* tetragonal Co5Ga4Ge (P4/mmm, #123): HSE06 computed bandgap 0.0 eV
* tetragonal HfZn8 (I4/mmm, #139), (110) surface, film thickness 11.7 Å: HSE06 computed bandgap 0.0 eV
* TiRh3In2 (P4/mmm): HSE06 computed bandgap 0.0 eV
* tetragonal Ti5InBi2 (I4/mcm, #140), (100) surface, film thickness 10.6 Å: r2SCAN computed bandgap 0.0 eV
* tetragonal LaAu2ZnAl (I-4m2, #119), (100) surface, film thickness 8.4 Å: MS-PBEl computed bandgap 0.0 eV
* monoclinic GaAlB2P4 (Cm, #8), (010) surface, film thickness 8.7 Å: PBEsol computed bandgap 0.6 eV
* Cu3In2 (P-3m1), (0001) surface, 5.4 Å film: HSE06 computed bandgap 0.0 eV
* Y2CuAl3 (P3m1), (11-20) surface, 8.9 Å film: HISS computed bandgap 0.0 eV
* Nb8Fe (Fmmm), (010) surface, 9.7 Å film: HISS computed bandgap 0.0 eV
* alpha-LiN3, (010) surface, film thickness 6.6 Å: HSE06 computed bandgap 5.6 eV
* TiIrGe (P-6m2), (11-20) surface, 6.4 Å film: r²SCAN+SOC computed bandgap 0.0 eV; vs lab value: bulk TiIrGe (Pnma): band gap 0 eV (a metal, no gap)
* monoclinic Sb2Se2S (C2/m, #12): HSE06+D3(BJ) computed bandgap 0.3 eV; vs lab value: Sb2Se2S (alloy, Pnma): band gap 1.25 eV (nanostructure, optical absorption)